Calculated properties

| crystal | symmetry | case | functional | remark | volume [Å³ per atom] | measured |
|---|---|---|---|---|---|---|
| LaEuTi2O6 | P4/mmm | - | PET-OMat-S (machine-learned potential) | - | 12.3 | - |
| CrRh2Pb | I4/mmm | - | revTPSS | - | 15.6 | - |
| intermetallic FePd4Ni4 | C2/m, No. 12 | - | DFT-PBEsol | - | 12.5 | - |
| AuCl3 | P21/c | at 8 GPa | r2SCAN+D3(BJ) | - | 20.2 | AuCl3 (P21/c) at ambient pressure: volume = 26.81 Å³/atom (diffraction) |
| yttrium niobium iron germanide Y2Nb3FeGe4 | C222, No. 21 | - | DFT-r2SCAN | - | 19.0 | - |
| La4ZnAg2Ga | R-3m | R-3m order with 100% unlike pairs | DFT-r2SCAN | - | 27.4 | - |
| C12H10Cl2HgN2O4 | P-1, No. 2 | external pressure of 2 GPa | PET-MAD-S 1.6+D3(BJ) (machine-learned potential) | - | 10.0 | C12H10Cl2HgN2O4 (P-1) at ambient pressure: volume = 11.63 Å³/atom (298 K, diffraction) |
| Ir4Fe | C2/m | at 8 GPa | DFT-PBEsol | - | 13.2 | - |
| t-Se | - | - | r2SCAN+D3(BJ) | doubtful: it relaxed to a cell whose proportions differ from the given one's by over 8% | 27.0 | volume = 26.10 Å³/atom (diffraction) |
| Rb2NaTa3Se9 | P-3m1 | - | DFT-r2SCAN | - | 26.4 | - |
| scandium tin selenide Sc4SnSe3 | Cmmm, No. 65 | - | DFT-r2SCAN | - | 21.7 | - |
| Pd3Cu7 | C2/m | -2.4% uniaxial strain along [001] | MEAM (force field) | - | 12.1 | - |
| BaAg2GeS3Se | P21 | - | DFT-r2SCAN | - | 24.7 | - |
| BaBiSe2F | P4/nmm | +1.5% uniaxial strain along [110] | DFT-PBEsol | - | 26.7 | - |
| intermetallic Ag12Ga3Au | Fmm2, No. 42 | - | DFT-HSE06 | - | 17.3 | - |
| Sc5GaN6 | P4/mmm | - | DFT-r2SCAN | - | 11.2 | - |
| anticotunnite Li2O | - | [001] axis strained uniaxially by -0.75% | DFT-r2SCAN | - | 7.5 | unstrained Li2O (Fm-3m): volume = 8.22 Å³/atom (diffraction) |
| ZnCd4SeTe4 | I-4m2, No. 119 | - | PET-OMAD-S (machine-learned potential) | - | 31.7 | - |
| fcc Ru | - | - | MS2 | - | 13.4 | Ru (P63/mmc): volume = 13.57 Å³/atom (diffraction) |
| cadmium zinc oxide Cd4ZnO5 | I4, No. 79 | - | MACE-MPA-0 (machine-learned potential) | - | 12.9 | - |
| intermetallic Al4MnPd5 | P4/mmm, No. 123 | - | DFT-PBEsol | not the ground state | 14.1 | - |
| TiScNO2 | Imma, No. 74 | - | DFT-r2SCAN | - | 10.7 | - |
| Cs2H2Te | C2/c, No. 15 | - | DFT-HSE06 | - | 36.0 | - |
| Hg4Mg2SSe5 | P3m1, No. 156 | - | r2SCAN-L | - | 28.3 | - |
| intermetallic Co3AuSn2 | P-3m1, No. 164 | antiferromagnetic order between adjacent (11-20) planes | DFT-PBEsol | - | 14.2 | - |
| intermetallic Ti4Mn3Ru | Pmmm, No. 47 | - | MACE-MPA-0 (machine-learned potential) | - | 13.6 | - |
| AlGa3TeSe3 | P3m1, No. 156 | external pressure of 4 GPa | HSE06+D3 | - | 23.7 | - |
| Cd2FeHgTe4 | Pmm2 | +0.75% uniaxial strain along [010] | DFT-HSE06 | - | 34.0 | - |
| CoSr2O3Cl | P4/nmm, No. 129 | antiferromagnetic order between adjacent (100) planes | DFT-PBEsol | - | 14.9 | CoSr2O3Cl (P4/nmm): volume = 15.22 Å³/atom (diffraction) |
| GeF4 | I-43m, No. 217 | external pressure of 2 GPa | r2SCAN+D3(BJ) | doubtful: two programs disagree under rev-vdW-DF2 | 13.3 | GeF4 (I-43m) at ambient pressure: volume = 16.50 Å³/atom (diffraction) |
| Ba2Sc2O5 | C2/m | - | DFT-r2SCAN | - | 16.6 | - |
| magnesium vanadium oxide Mg2VO3 | P-3m1, No. 164 | - | DFT-r2SCAN | doubtful: a missing or small moment may come from starting with too little spin, or none | 9.0 | - |